Ti2VB6 in R-3m by DFT (LDA) → bulk modulus B0 288 GPa
TiRhCoAl in No. 99 by PET-OMat-S (machine-learned potential) → lowest ω_opt(Γ) (< 0 if imaginary) 148.8 cm^-1
β-dimagnesium silicide, (110) in-plane biaxial strain of -0.5% by DFT-PBE (remark: doubtful: the gap is so narrow that the bands may be crossed or inverted) → calculated VBM–CBM gap 0.10 eV [lab value: unstrained Mg2Si (anti-fluorite, Fm-3m): band gap 0.78 eV]
CdPbSnSe3 in P3m1 by HSE03 → calculated VBM–CBM gap 0.42 eV
Na3VSe4 in I-43m by DFT-PBEsol → electron band mass 0.62 m0
C40 chromium disilicide in No. 180 by DFT-PBEsol → bulk modulus B0 211 GPa [lab value: bulk modulus 172 GPa (single crystal)]
Cu3Au-type Pt3Sn, under 2 GPa pressure by DFT-PBE → DOS near EF (about ±0.2 eV) 0.298 states/eV per atom, average vF 2.994 10⁵ m/s
GaInN2 in No. 122 by DFT (LDA) → atomic volume 12.9 A^3/atom
Ca2ZnP2 in No. 139 by HSE06@PBE → calculated lowest direct band-gap energy E_dir 1.924 eV
LiAg in No. 166 by PBE+D4 → DOS near EF (about ±0.4 eV) 0.278 states/eV per atom
MgCN2 in R-3m, +2.4% biaxial strain in the (0001) plane, other dimensions held by HSE06@PBE → calculated lowest direct band-gap energy E_dir 5.668 eV
Ti4CN2 in No. 139 by DFT-PBEsol → DOS near EF (about ±0.2 eV) 0.591 states/eV per atom, arithmetic mean of the Voigt and Reuss shear moduli 136.6 GPa, isotropic Young's modulus in the Voigt–Reuss–Hill (VRH) scheme 344.2 GPa, C11 459.9 GPa, C12 159.5 GPa, C13 121.4 GPa
molybdenum monophosphide (MoP) in No. 187 by DFT (LDA) → DOS near EF (about ±0.2 eV) 0.372 states/eV per atom, average vF 6.477 10⁵ m/s
NiPt3Al4 in Im-3m by DFT-PBEsol → atomic volume 13.8 A^3/atom
β-molybdenum diboride, (0001) in-plane biaxial strain of +1.5% by DFT-PBE → DOS near EF (about ±0.2 eV) 0.311 states/eV per atom
Ga3AlP4 in No. 115 by PET-OMAD-S (machine-learned potential) → atomic volume 20.2 A^3/atom
cubic ruthenium diselenide, under 3 GPa pressure by PET-OMAD-S (machine-learned potential) (remark: without LO-TO splitting) → top zone-centre optical mode 282 cm^-1
InBPSb in No. 156 by DFT-PBEsol → ΔHf 0.15 eV/atom
LaLiGe in P63mc by DFT-PBEsol → C44 44.69 GPa, Poisson's ratio (Hill) 0.219, longitudinal wave speed cL in a polycrystal 4.478 km s⁻¹, transverse acoustic velocity vT in polycrystalline form 2.687 km s⁻¹, θD from elastic constants 312.6 K
WMoC in No. 119 by DFT-r2SCAN → C33 522.1 GPa, C44 161.7 GPa, Poisson's ratio (Hill) 0.251, longitudinal wave speed cL in a polycrystal 6.555 km s⁻¹, transverse acoustic velocity vT in polycrystalline form 3.778 km s⁻¹, θD from elastic constants 541.1 K
zinc silicon nitride (ZnSiN2) in No. 166, (0001) in-plane biaxial strain of +0.8% by DFT-PBEsol → calculated lowest direct band-gap energy E_dir 2.706 eV
TiCuAl in No. 107 by DFT-r2SCAN → atomic volume 14.3 A^3/atom
AlBN2 in R3m by HSE03 → calculated VBM–CBM gap 3.87 eV
Sr2PBr in No. 166 by PET-MAD-S 1.6 (machine-learned potential) (remark: without LO-TO splitting) → top zone-centre optical mode 234 cm^-1